columbite cobalt(II) niobate | HSE06+D3 (remark: D3 may have made this false) | magnetic moment 0.3 μB/atom
ScAu (space group Pm-3m) | HSE06 | volume 20 Å³/atom [experiment: volume 19.14 Å³/atom (diffraction)]
AlTi₄N₃ MAX phase | BLYP (remark: the same as without the splitting, since it is a metal in BLYP) | highest phonon at Γ with LO-TO splitting 569 cm⁻¹
ferrite (elemental iron) | r2SCAN+D4 | longitudinal speed of sound 5.84 km/s | transverse speed of sound 2.92 km/s | Debye temperature 424 K [experiment: longitudinal speed of sound 5900 m/s (298 K), transverse speed of sound 3.26 km/s (polycrystal), Debye temperature 477 K (0 K, from elastic constants)]
rock-salt lead monotelluride | RPBE | longitudinal speed of sound 2.89 km/s | transverse speed of sound 1.71 km/s | Debye temperature 163 K [experiment: longitudinal speed of sound 2807 m/s, transverse speed of sound 1610 m/s (rock-salt, ultrasonic), Debye temperature 127 K (NaCl type, 298 K, diffraction, X-ray Debye-Waller factors)]
hexagonal lanthanum oxysulphide (space group P3̄m1), at the r²SCAN equilibrium geometry | HISS | calculated least direct gap 4.89 eV
α-hexaboron monoxide | r2SCAN | lattice constant a 5.372 Å | lattice constant c 12.280 Å [experiment: a = 5.37, c = 12.31 Å (rhombohedral, hexagonal axes)]
L21 Ni₂MnSn | r2SCAN+rVV10 | volume 13 Å³/atom [experiment: volume 13.85 Å³/atom (diffraction)]
BiSbTeSe₂ (space group R3m) | r2SCAN+D4 | volume 30 Å³/atom
strontium tantalum gallium silicate (Sr₃Ga₃TaSi₂O₁₄) (space group P321) | HSE06, corrected for spin-orbit coupling | calculated least direct gap 5.89 eV
B27 iron monoboride | rev-vdW-DF2 | formation energy -0.4 eV/atom [experiment: formation enthalpy -71.2 kJ/mol (powder, 298 K)]
cyanospinel potassium mercuricyanide | LAK | calculated band gap 6.2 eV
ErBiW₂O₉ (space group Pnma), at the r²SCAN equilibrium geometry | G0W0 and the Bethe-Salpeter equation, for the lowest exciton, which may be dark or indirect (remark: 4f levels left out) | calculated optical gap 4.13 eV
Mg2Si (space group Fm-3m), on the r2SCAN structure | CAM-B3LYP | calculated least direct gap 5.02 eV [experiment: smallest direct gap 2.1 eV (fluorite, Γ15 to Γ1 transition, from optical spectra)]
brucite Mg(OH)2 (space group P-3m1) | r2SCAN+rVV10, harmonic (remark: without LO-TO splitting) | highest zone-center phonon 3824 cm-1 [experiment: highest zone-centre phonon 3697 cm⁻¹ (brucite, powder, FTIR)]
srebrodolskite (dicalcium ferrite) | rev-vdW-DF2 | spin moment of Fe 3.44 μB [experiment: ordered moment 4.5 μB (for Fe, 4.2 K)]